Computed values

Calculations on CdI2-type VTe₂ with rVV10 yield a V/N of 27 Å³ per atom. In the lab, VTe2 (C2/m) shows a volume of 24.47 Å³/atom (diffraction). Calculations on Zn3Cu [P63/mmc] with SOGGA yield a V/N of 13 Å³ per atom. Calculations on tetragonal barium hafnium tin oxide (Ba₄Hf₃SnO₁₂) [P4/mmm, no. 123] with r2SCAN yield a V/N of 14 Å³ per atom. Calculations on monoclinic magnesium cadmium zinc selenide (Mg₂CdZnSe₄) [Cm, no. 8] (biaxially strained by +1.6% in the (001) plane) with MACE-MPA-0 (machine-learned potential) yield a V/N of 27 Å³ per atom. With r2SCAN, we obtain for tetragonal copper uranium oxide (Cu₃UO₄) [I4/mmm, no. 139] a V/N of 11 Å³ per atom. With AM05+U, we obtain for ScAu5 [F-43m] a V/N of 18 Å³ per atom. With TM, we obtain for cubic cesium silver lead fluoride (Cs₂AgPbF₆) [Fm3̄m, no. 225] a V/N of 19 Å³ per atom. Calculations on orthorhombic HfSeH₂ [Pmn2₁, no. 31] (-1% uniaxial deformation along [100]) with r2SCAN yield a V/N of 12 Å³ per atom. Calculations on orthorhombic intermetallic Pt₂CuAl [Pmmm, no. 47] with r2SCAN yield a V/N of 14 Å³ per atom. Calculations on GaAl2BP4 [P3m1] with PET-MAD-S 1.6 (machine-learned potential) yield a V/N of 18 Å³ per atom. With rMS-RPBEl, we obtain for BeGeSb2 [I-42d] a V/N of 26 Å³ per atom. Calculations on GePb2Te3 [P-3m1] (at 6 GPa) with PET-OMAD-S (machine-learned potential) yield a V/N of 28 Å³ per atom.